MACE-MPA-0 (machine-learned potential) gives MnCoAlSi (F-43m) an atomic volume of 11.2 Å³/atom.
In experiments on MgCl2 (P-3m1), the volume is 22.68 Å³/atom (diffraction). PBE+D3(BJ) gives beta-MgCl2 (P-3m1) an atomic volume of 22.1 Å³/atom.
r²SCAN gives TiZrSi2O8 (I-4) an atomic volume of 9.4 Å³/atom.
PET-MAD-S 1.6+D3(BJ) (machine-learned potential) predicts that cubic K2AgSbCl6 has an atomic volume of 29.0 Å³/atom.
When ZnO (P63mc) is measured, the volume is 11.90 Å³/atom (293 K, diffraction). r²SCAN gives B3 ZnO an atomic volume of 11.9 Å³/atom.
LDA predicts that ordered Ga0.5Al0.5N (P-4m2, #115) has an atomic volume of 10.7 Å³/atom.
Experimentally, GdScO3 (Pnma) has a volume of 12.47 Å³/atom (diffraction). MACE-MPA-0 (machine-learned potential) predicts that GdScO3 (Pnma) has an atomic volume of 12.7 Å³/atom.
PET-OMAD-S (machine-learned potential) gives Ge1 N4 Si2 (Fd-3m, #227) an atomic volume of 8.8 Å³/atom.
LDA gives ordered Sn0.125Si0.375Ge0.5 (P-43m, #215) an atomic volume of 22.1 Å³/atom.
PBE gives GaAlAsSb (P3m1) an atomic volume of 26.8 Å³/atom.
PBEsol predicts that Ga1 In1 N3 Sc1 (Pm, #6) has an atomic volume of 11.3 Å³/atom.
PBE gives Nb1 O8 Sc2 Ta1 (P2, #3) an atomic volume of 11.9 Å³/atom.
As measured, Te1 Zn1 (F-43m) has a volume of 28.22 Å³/atom (diffraction). PBEsol predicts that Te1 Zn1 has an atomic volume of 27.9 Å³/atom.
PBE+D3(BJ) predicts that MoOS (P4/nmm) has an atomic volume of 13.5 Å³/atom.
MACE-MPA-0 (machine-learned potential) predicts that Cu5 Ni2 (C2/m, #12) has an atomic volume of 11.7 Å³/atom.
MACE-MPA-0 (machine-learned potential) predicts that Nb1 O4 Ti1 (Cmmm, #65) has an atomic volume of 11.5 Å³/atom.